First-principles data

Crystal	Symmetry	System	Theory	Remark	Result	lab value
PdPtGe2S4Se2	Cm	-	DFT (LDA)	doubtful: it includes the strain energy of another functional's geometry	formation enthalpy -0.4 eV/atom	-
Sr2Cu	I4/mmm	-	DFT (r2SCAN)	-	ab-plane electron-phonon resistivity at room temperature 25.52 μΩ·cm; c-axis electron-phonon resistivity at room temperature 21.57 μΩ·cm; electron-phonon mass enhancement parameter λ 0.367; electron mean free path at room temperature 7.829 nm	-
3R-tantalum disulfide	R3m	uniaxial strain ε = -3% along [0001]	r2SCAN+D3(BJ)	-	cell volume per atom 19 Å³ per atom	unstrained TaS2 (Fmm2): volume = 35.06 Å³/atom (diffraction)
Cr6N	P-31m	-	DFT-PBEsol	-	formation enthalpy -0.1 eV/atom	-
CdZnSSe	Cm	-	DFT (r2SCAN)	without LO-TO splitting	maximum zone-center phonon frequency (no LO-TO splitting) 288 cm^-1	-
HfCoZn	Cmcm	+1.5% uniaxial strain along [100], other dimensions held	hybrid DFT (HSE06)	without LO-TO splitting	maximum zone-center phonon frequency (no LO-TO splitting) 260 cm^-1	-
CaGeF6	R-3	-	hybrid DFT (HSE06)	-	calculated band gap 8.8 eV	-
HfWZr2C4	Pmmm	-	hybrid DFT (HSE06)	-	formation enthalpy -0.7 eV/atom	-